Computed values

linear response in r2SCAN predicts that Pa2AlC2 (space group I4/mmm, no. 139) has an electron-phonon coupling λ in r2SCAN of 0.26.
linear response in r2SCAN gives kotulskite (PdTe) (space group P63/mmc) an electron-phonon coupling λ in r2SCAN of 0.80. When PdTe (P63/mmc) is measured, the electron–phonon coupling constant is 0.7 (polycrystal, by McMillan's formula, McMillan formula from Tc and a Debye temperature of 200 K).
linear response in r2SCAN predicts that Zr2TiN2 (space group C2/m, no. 12) has an electron-phonon coupling λ in r2SCAN of 0.34.
linear response in r2SCAN predicts that Pd5Te (space group C2/m, no. 12) has an electron-phonon coupling λ in r2SCAN of 0.28.
linear response in r2SCAN gives Ru7B3 (space group P63mc, no. 186) an electron-phonon coupling λ in r2SCAN of 0.95. In the lab, Ru7B3 (P63mc) shows an electron–phonon coupling constant of 0.48 (hexagonal Ru7B3, ceramic, by McMillan's formula, specific heat and Tc).